Within r²SCAN+rVV10, GdNaGeO$_{4}$ (#62) is found to have a formation energy of -2.67 eV per atom.
Within r2SCAN, BiV47N24 (Cm) is found to have a bulk modulus of 275 GPa.
CrVB$_{4}$ (#191) was studied in r2SCAN, where its largest atomic moment equals 2.26 μB, its magnetisation equals 0.00 T, its size of the spin polarisation at Fermi level equals 0.00 % and its lead of parallel spins over the best other order equals -17 meV per magnetic atom.
Experiment gives TiO2 (I41/amd) a bulk modulus of 179 GPa (anatase). Within r²SCAN+U, anatase (titania) is found to have a bulk modulus of 198 GPa.
Within r²SCAN+D4, Te$_{2}$SeO$_{7}$ (#31) is found to have a shear modulus of 20 GPa and a Young's modulus of 49 GPa.
The (211) surface of Pd3S4 (Fd-3m) was studied in RPBE, where its work function equals 5.09 eV.
Within r2SCAN, the (001) surface of Ti2PtAl3 (Cmmm) is found to have a surface energy of 2.00 J/m².
Al(IO$_{3}$)$_{3}$ (aluminium iodate) (#173) was studied in the study of doping limits (r²SCAN, against HSE06's band edges), where its n-type doping limit below the conduction-band bottom equals 1.42 eV and its p-type doping limit above the valence-band top equals 1.77 eV.
Experimentally, WTe2 (Pmn21) has a Young's modulus of 149.1 GPa (monolayer). Within r²SCAN+D4, 2H-tungsten telluride is found to have a shear modulus of 30 GPa and a Young's modulus of 72 GPa.
Within r²SCAN+rVV10, SbAsS3 (Pnma) is found to have a formation energy of -0.20 eV per atom.
Within r²SCAN+rVV10, an interstitial Si atom in Cd$_{5}$TeSe$_{4}$ (#156) (remark: may include the filling of a band, with the framework broken) is found to have a binding energy of one added Si atom of -2.86 eV.
UBi$_{6}$O$_{12}$ (#148) was studied in DD-r²SCANH with spin-orbit coupling, where its excess of the least direct gap over the band gap by DD-r2SCANH equals 0.05 eV.
Within RPBE, a Mo$_{3}$Ti$_{3}$B$_{4}$(1 0 0) slab (#38) is found to have an adsorption energy of CO by RPBE of -3.01 eV.
OsSbTe (#14) was studied in HSE06, where its calculated least direct gap equals 1.95 eV and its calculated band gap with spin-orbit coupling equals 1.49 eV.
Within r2SCAN, a Cd$_{2}$PdLa(1 7 0) slab (#63) is found to have a work function of 3.23 eV.
Ga$_{3}$ZnCa$_{2}$ (#8) was studied in the RPA on formation and cohesion (on r²SCAN's orbitals), where its formation energy by the RPA equals -0.47 eV per atom and its cohesive energy by the RPA equals 2.53 eV per atom.
GaInN$_{2}$ (#122) was studied in r²SCAN+rVV10, where its bulk modulus equals 170 GPa.
Within HSE06, SnMnCdO$_{4}$ (#91) is found to have a calculated band gap of 1.40 eV.
Within an optimally tuned hybrid (PBE-based), Bi2Al4O9 (Pbam) is found to have a tuned share of exact exchange at short range of 33.2 % and a spread of the Wannier function that it's tuned on of 1.14 Å².
Ca2Ga2Se2S3 (P1) was studied in HSE06, where its magnetic moment equals 0.00 μB per atom.
In$_{5}$CuCa (#123) was studied in r2SCAN, where its volume equals 23.6 Å³ per atom.
NaTl3Se4 (P4/mcc) was studied in DD-RSH-CAM, where its calculated band gap by DD-RSH-CAM equals 1.63 eV.
Al$_{13}$Tl$_{3}$S$_{21}$ (#8) was studied in HSE06, where its magnetic moment equals 0.00 μB per atom.
In experiments on MoSr2O4 (I4/mmm), the band gap is 0 eV (a metal, no gap). Ruddlesden-Popper MoSr$_{2}$O$_{4}$ (double counting: following, kelvin: 600) was studied in r²SCAN+DMFT at 600 K, paramagnetic, where its paramagnet's gap by DMFT equals 0.0 eV.